HSE predicts that Be2SnSiAs4 (I-4) has a formation enthalpy of -0.27 eV/atom.
PBEsol+D3 gives Al3Ga2PAs4 (Imm2) a volume of 22.3 Å³ per atom.
GGA-PBEsol predicts that Sc6NiRu2Ir3 (C2/m) (remark: doubtful: it relaxed to a cell whose proportions differ from the given one's by over 8%) has a formation enthalpy of -0.80 eV/atom.
GGA-PBEsol gives AuIn2 (C2/c) an EPC constant λ of 0.642 and an electron mean free path λ (300 K) of 8.735 nm.
PET-OMat-S (machine-learned potential) predicts that Al4NPSbAs (I-4) has a second-order elastic constant C44 of 60.08 GPa, a Hill-averaged Poisson ratio of 0.274, a polycrystalline longitudinal sound velocity of 6.264 km/s, an aggregate shear-wave velocity V_S of 3.496 km/s and a Debye temperature Θ_D from the average sound velocity of 427.9 K.
MACE-MPA-0 (machine-learned potential) predicts that TiCu3 (Fm-3m) has a volume of 13.2 Å³ per atom.
r²SCAN gives B7NP6 (I-4m2) a m_e* of 0.34 m0.
HSE predicts that Sc2GaAlN4 (P4mm) (remark: without LO-TO splitting) has a highest Γ-point phonon frequency of 791 1/cm.
v2-sregTM gives wurtz-kesterite Ag2ZnSiS4 (-2% uniaxial strain along [001]) a calculated electronic band gap of 1.95 eV. Experimentally, unstrained Ag2ZnSiS4 (Pc) has an optical gap of 3.28 eV.
r²SCAN predicts that CsKGeCl6 (F-43m) has a crystallographic density D_x of 2.958 g/cm3, an average nearest-neighbour interatomic distance of 2.593 Å, a unit cell dimension a of 10.09 Å, a mean interatomic distance between potassium and its 12 nearest neighbouring atoms of 3.573 Å and a mean interatomic distance between cesium and its 12 nearest neighbouring atoms of 3.573 Å.
GGA-PBEsol predicts that rock-salt HfN (Fm-3m) (+2% biaxial strain in the (111) plane) has a mean density of states in a window of roughly ±0.2 eV centred on E_F of 0.300 states/eV per atom, an average v_F of 10.79 10⁵ m/s, a free-carrier plasma energy averaged over all directions of 9.026 eV, an intraband plasma energy for polarisation parallel to the basal plane of 9.017 eV, a ħω_p,c of 9.045 eV and an orientation-averaged ρλ product of 6.830 10⁻¹⁶ Ω m². In the lab, HfN (Fm-3m) shows a plasma energy of 8.09 eV (film, 295 K, Drude-Lorentz fit to published optical spectra) and a plasma energy of 8.01 eV (film, 295 K, Drude-Lorentz fit to published optical spectra).
rMS-RPBEl gives MgBe3Se3Te (Pmm2) a m_e* of 0.36 m0.
HSE gives Ca2RuZnO6 (I4/m) (on the lattice of Sr2RuZnO6) a net spin moment of 0.20 μB/atom.
PET-OMat-S (machine-learned potential) predicts that Mg2AgAl (P6_3/mmc) has a volume of 19.5 Å³ per atom.
HSE gives Sn6Si5Ge (Cm) a formation enthalpy of 0.10 eV/atom.
GAM predicts that c-Zr3N4 (remark: without LO-TO splitting) has a highest Γ-point phonon frequency of 646 1/cm.